{"compound": "Sr2Cu2Al", "space_group": "Immm", "method": "MACE-MPA-0 (machine-learned potential)", "remark": "without LO-TO splitting", "highest optical phonon frequency at Γ [cm-1]": 281}
{"compound": "CsRbCa2Sb2", "space_group": "P4mm", "method": "PBEsol", "remark": "without LO-TO splitting", "highest optical phonon frequency at Γ [cm-1]": 195}
{"compound": "MgYPt2", "space_group": "Fm-3m", "method": "LDA", "remark": "without LO-TO splitting", "highest optical phonon frequency at Γ [cm-1]": 250}
{"compound": "PtAl4Ge", "space_group": "P4/mmm", "method": "PET-OMat-S (machine-learned potential)", "remark": "without LO-TO splitting", "highest optical phonon frequency at Γ [cm-1]": 299}
{"compound": "Sc2S2Te", "space_group": "Immm", "method": "PBEsol", "remark": "without LO-TO splitting", "highest optical phonon frequency at Γ [cm-1]": 331}
{"compound": "rhombohedral barium titanate", "system": "P = 5 GPa", "method": "r2SCAN", "remark": "without LO-TO splitting", "highest optical phonon frequency at Γ [cm-1]": 511, "measured": "BaTiO3 (R3m) at ambient pressure: highest zone-centre phonon 522 cm⁻¹ (single crystal, Raman scattering)"}
{"compound": "SnGeSeTe", "space_group": "P4mm", "method": "PBEsol", "remark": "without LO-TO splitting", "highest optical phonon frequency at Γ [cm-1]": 171}
{"compound": "HfW2VC4", "space_group": "I4/mmm", "method": "PET-MAD-S 1.6 (machine-learned potential)", "remark": "without LO-TO splitting", "highest optical phonon frequency at Γ [cm-1]": 700}
{"compound": "8H-zinc sulfide", "system": "P = 12 GPa", "method": "PBEsol", "remark": "without LO-TO splitting", "highest optical phonon frequency at Γ [cm-1]": 397, "measured": "ZnS (F-43m) at ambient pressure: highest zone-centre phonon 277.5 cm⁻¹ (16 K, Raman scattering)"}
{"compound": "HfAuAgZn", "space_group": "F-43m", "method": "PBEsol", "remark": "without LO-TO splitting", "highest optical phonon frequency at Γ [cm-1]": 143}
{"compound": "NbSb4", "space_group": "C2/c", "method": "PBEsol", "remark": "without LO-TO splitting", "highest optical phonon frequency at Γ [cm-1]": 233}
{"compound": "TlAsTe2", "space_group": "R3m", "method": "PET-OMAD-S (machine-learned potential)", "remark": "without LO-TO splitting", "highest optical phonon frequency at Γ [cm-1]": 175}
{"compound": "BiAsSe3", "space_group": "R3m", "system": "P = 3 GPa", "method": "rVV10", "remark": "without LO-TO splitting", "highest optical phonon frequency at Γ [cm-1]": 209}
{"compound": "CdTiO3 (cadmium titanate)", "space_group": "R3c", "method": "PBEsol", "remark": "without LO-TO splitting", "highest optical phonon frequency at Γ [cm-1]": 773, "measured": "CdTiO3 (R-3): highest zone-centre phonon 694 cm⁻¹ (powder, Raman spectroscopy)"}
{"compound": "beta1-Cu3Al", "method": "PBEsol", "remark": "without LO-TO splitting", "highest optical phonon frequency at Γ [cm-1]": 297}
{"compound": "hcp iridium", "space_group": "P6_3/mmc", "system": "biaxially strained by +3.6% in the (11-20) plane, cell otherwise fixed", "method": "GFN1-xTB (tight binding)", "remark": "without LO-TO splitting", "highest optical phonon frequency at Γ [cm-1]": 71}
{"compound": "Nb5Cr", "space_group": "Cmmm", "system": "biaxially strained by -1.2% in the (010) plane", "method": "r2SCAN", "remark": "without LO-TO splitting", "highest optical phonon frequency at Γ [cm-1]": 246}
{"compound": "hexagonal zirconium monoxide", "method": "BLYP", "remark": "without LO-TO splitting", "highest optical phonon frequency at Γ [cm-1]": 482}
{"compound": "Ba2CaF6", "space_group": "Immm", "method": "r2SCAN", "remark": "without LO-TO splitting", "highest optical phonon frequency at Γ [cm-1]": 335}
{"compound": "FrLiCdTeSe", "space_group": "C222_1", "method": "PBEsol", "remark": "doubtful: two programs disagree under PBEsol; without LO-TO splitting", "highest optical phonon frequency at Γ [cm-1]": 309}
{"compound": "MgAg2SnSSe3", "space_group": "Cm", "method": "PBEsol", "remark": "without LO-TO splitting", "highest optical phonon frequency at Γ [cm-1]": 315}
{"compound": "MgIn2SnO6", "space_group": "R3", "system": "+0.5% uniaxial strain parallel to [1-100]", "method": "PBEsol", "remark": "without LO-TO splitting", "highest optical phonon frequency at Γ [cm-1]": 609}
{"compound": "HfZrPtS6", "space_group": "P3m1", "method": "rVV10", "remark": "without LO-TO splitting", "highest optical phonon frequency at Γ [cm-1]": 335}
{"compound": "RbKCaSnO4", "space_group": "P2/m", "method": "r2SCAN", "remark": "without LO-TO splitting", "highest optical phonon frequency at Γ [cm-1]": 533}